| formula | method | remark | net magnetization [μB/atom] | measured |
|---|---|---|---|---|
| marcasite-type CrSb2 | r²SCAN0 | in its own antiferromagnetic order | 0.00 | CrSb2 (I4/mcm): saturation moment per atom = 0.4 μB (saturation moment) |
| hauerite (MnS2) | RPBE | in its own antiferromagnetic order | 0.00 | - |